At the r2SCAN meta-GGA level, PbZrO3 in Amm2 (+2% uniaxial strain along [010]) shows a volume of 14.8 Å³/atom. As measured, unstrained PbZrO3 (Amm2) has a volume of 14.36 Å³/atom (diffraction). At the r2SCAN+rVV10 level, CdBe4S3Se2 in R3m, rhombohedral shows a volume of 17.3 Å³/atom. According to GGA-PBE, GeSe2 (germanium diselenide) in I-42d, tetragonal has a lattice constant a of 6.071 Å, a lattice constant c of 9.647 Å, a density of 4.308 g/cm³ and a mean distance to the nearest neighbour of 2.401 Å. Measurements on it find a = 5.731, c = 9.691 Å (powder X-ray diffraction). Measurements on GeSe2 (amorphous) find a density of 4.22 g/cm³. According to PET-OMat-S (machine-learned potential), H12CrP4Cl2I in C2/m, monoclinic has a lowest optical phonon at the zone centre (negative if imaginary) of 24.65 cm⁻¹. At the GGA-PBE level, ScYGaN3 in C2/c (remark: doubtful) shows a mean electronic relative permittivity of 10.63. According to PBE+D3(BJ), Janus SnSSe (uniaxial strain ε = +2.4% along [11-20]) (remark: doubtful) has a static permittivity of 19.2. According to HSE06 hybrid DFT, a sheet of AuCl (gold(I) chloride) (biaxial strain ε_∥ = -0.5%) has an electron affinity of 3.12 eV. At the GGA-PBEsol level, LaHf2TaO8 in I-4, tetragonal shows a calculated smallest direct gap of 3.929 eV. At the GGA-PBE level, ZrGeC2 in P6_3mc, hexagonal (under an applied pressure of 6 GPa) shows a lattice constant a of 3.364 Å, a lattice constant c of 11.38 Å, a density of 5.595 g/cm³, a mean distance to the nearest neighbour of 2.038 Å and a mean distance from the Zr site to its 4 nearest neighbours of 2.147 Å. According to optB88-vdW, low quartz (silica) (under an applied pressure of 16 GPa) has a mean electron mass of 0.47 m_e. In experiments on SiO2 (amorphous), the electron mass is 0.5 m_e (film, tunnelling effective mass, thermally grown thin oxide, Fowler-Nordheim tunnelling). According to GGA-PBEsol, NiAs-type nickel(II) telluride in P6_3/mmc, hexagonal (uniaxial strain ε = -2% along [0001]) has a lowest optical phonon at the zone centre (negative if imaginary) of 94.19 cm⁻¹. According to PBE+D3(BJ), HfTaSi2O8 in C2/m (-2.25% biaxial strain in the (100) plane) has a volume of 12.1 Å³/atom. At the PBE+U level, Mn3HgOF6 in P6_3mc, hexagonal shows a net moment of 0.00 μB/atom. According to GGA-PBEsol, B2NSb in P3m1, trigonal has an energy of formation of 0.71 eV/atom. According to GGA-PBE, H4PF in P6_3mc, hexagonal (remark: doubtful) has a hole mass (harmonic mean over directions) of 5.466 m_e. According to PET-OMat-S (machine-learned potential), zinc-blende indium phosphide has a bulk modulus of 58 GPa. When it is measured, the bulk modulus is 71 GPa (cubic).